Simulation summary

| Crystal | Symmetry | Case | Method | Result | observed |
|---|---|---|---|---|---|
| ordered In₀.₅Al₀.₅N | R3m, No. 160 | - | r2SCAN+D4 | electron band mass 0.16 m_e | - |
| cubic barium fluoride | Fm3̄m, No. 225 | pressure: 4 GPa | PBEsol | mean atomic volume 18.2 Å³ per atom | BaF2 (Fm-3m) at ambient pressure: volume = 19.86 Å³/atom (diffraction) |